{"compound": "B1 Br1 S3 Tl4", "space_group": "No. 8", "method": "DFT (r2SCAN)", "V/N [Å³ per atom]": 28.8}
{"compound": "NaLi2Bi3", "space_group": "P-3m1", "method": "DFT (r2SCAN)", "V/N [Å³ per atom]": 26.2}
{"compound": "Al2 Ir1 Rh1", "space_group": "No. 123", "method": "DFT (r2SCAN)", "V/N [Å³ per atom]": 13.3}
{"compound": "SrAu2", "space_group": "Imma", "method": "DFT (r2SCAN)", "V/N [Å³ per atom]": 24.7, "measured": "volume 24.15 Å³/atom (diffraction)"}
{"compound": "InCl (indium(I) chloride)", "space_group": "No. 225", "method": "optB86b-vdW", "V/N [Å³ per atom]": 31.9, "measured": "InCl (P213): volume 29.56 Å³/atom (diffraction)"}
{"compound": "alpha-NaFeO2-type SrHfN2", "method": "DFT (r2SCAN)", "V/N [Å³ per atom]": 14.3}
{"compound": "SbTe", "space_group": "P-3m1", "method": "r2SCAN+rVV10", "V/N [Å³ per atom]": 32.4}
{"compound": "Cl3 Fr1", "space_group": "No. 166", "method": "r2SCAN+rVV10", "V/N [Å³ per atom]": 32.0}
{"compound": "O6 Pb2 Te1 Zn1", "space_group": "No. 146", "method": "DFT (r2SCAN)", "V/N [Å³ per atom]": 13.0}
{"compound": "LiCeNi2P2", "space_group": "P-3m1", "method": "DFT (r2SCAN)", "V/N [Å³ per atom]": 14.3}
{"compound": "Pt1 Si3 Sr1", "space_group": "No. 107", "method": "DFT (r2SCAN)", "V/N [Å³ per atom]": 18.5}
{"compound": "Au1 Rh1 Th2", "space_group": "No. 225", "method": "DFT (r2SCAN)", "V/N [Å³ per atom]": 24.1}